{"compound": "Ag6MgSc5", "space_group": "#71", "method": "r2SCAN meta-GGA", "volume per atom [A^3/atom]": 19.6}
{"compound": "Br4CuNa2", "space_group": "#12", "method": "r2SCAN+rVV10", "volume per atom [A^3/atom]": 27.1}
{"compound": "P2TiW", "space_group": "#44", "method": "r2SCAN meta-GGA", "volume per atom [A^3/atom]": 14.7}
{"compound": "Pd3Cu2Au4", "space_group": "C2/m", "method": "r2SCAN meta-GGA", "volume per atom [A^3/atom]": 15.4}
{"compound": "Mn(HSO4)2·H2O", "space_group": "#14", "method": "r2SCAN+U+rVV10", "volume per atom [A^3/atom]": 10.1}
{"compound": "NpTiCl6", "space_group": "C2/m", "method": "r2SCAN+U+rVV10", "volume per atom [A^3/atom]": 26.5}
{"compound": "CaBe2Ge2-type Ir2Si2Tb", "method": "r2SCAN meta-GGA", "volume per atom [A^3/atom]": 16.6, "experimental value": "Ir2Si2Tb (I4/mmm): volume = 16.22 Å³/atom (diffraction)"}
{"compound": "BaGe2Pt", "space_group": "#63", "method": "r2SCAN meta-GGA", "volume per atom [A^3/atom]": 23.5}
{"compound": "GaPt4Sc2Si", "space_group": "#38", "method": "r2SCAN meta-GGA", "volume per atom [A^3/atom]": 16.2}
{"compound": "BaFe8O24Sr7", "space_group": "#221", "method": "r2SCAN+U", "volume per atom [A^3/atom]": 11.5}
{"compound": "Pt2Sr4Zn3", "space_group": "#12", "method": "r2SCAN meta-GGA", "volume per atom [A^3/atom]": 27.3}
{"compound": "RbK2PuBr6", "space_group": "P21/c", "method": "r2SCAN+U", "volume per atom [A^3/atom]": 38.6}
{"compound": "Cu4KO12P3", "space_group": "#2", "method": "r2SCAN+U", "volume per atom [A^3/atom]": 11.9, "experimental value": "volume = 11.85 Å³/atom (diffraction)"}
{"compound": "Au8InSi2", "space_group": "C2/m", "method": "r2SCAN meta-GGA", "volume per atom [A^3/atom]": 18.5}
{"compound": "Na6PbBr8", "space_group": "Fm-3m", "method": "r2SCAN+rVV10", "volume per atom [A^3/atom]": 27.8}
{"compound": "Cl8NpRb2", "space_group": "#12", "method": "r2SCAN+U", "volume per atom [A^3/atom]": 42.7}
{"compound": "CuS3SnY", "space_group": "#62", "method": "r2SCAN meta-GGA", "volume per atom [A^3/atom]": 20.7}
{"compound": "Ca2Rh5B2Bi", "space_group": "P4/mbm", "method": "r2SCAN meta-GGA", "volume per atom [A^3/atom]": 15.1}
{"compound": "PdSe5Ta", "space_group": "#63", "method": "r2SCAN+rVV10", "volume per atom [A^3/atom]": 22.6}
{"compound": "In4Rh", "space_group": "#123", "method": "r2SCAN meta-GGA", "volume per atom [A^3/atom]": 24.2}
{"compound": "KO5PuV", "space_group": "#15", "method": "r2SCAN+U", "volume per atom [A^3/atom]": 16.5}
{"compound": "Ag3AlBa2Ga4", "space_group": "#115", "method": "r2SCAN meta-GGA", "volume per atom [A^3/atom]": 23.2}
{"compound": "GeIrSc2", "space_group": "#11", "method": "r2SCAN meta-GGA", "volume per atom [A^3/atom]": 18.4}
{"compound": "Cu5IrMg6", "space_group": "#65", "method": "r2SCAN meta-GGA", "volume per atom [A^3/atom]": 15.1}